Calculations on tetragonal Sr4CaZn [P4/mmm] with PET-OMat-S (machine-learned potential) yield a volume of 44.0 Å³/atom.
Calculations on tetragonal AlSb [P4_2/mnm] with r²SCAN yield a volume of 31.1 Å³/atom. Experimentally, AlSb (F-43m) has a volume of 28.86 Å³/atom (diffraction).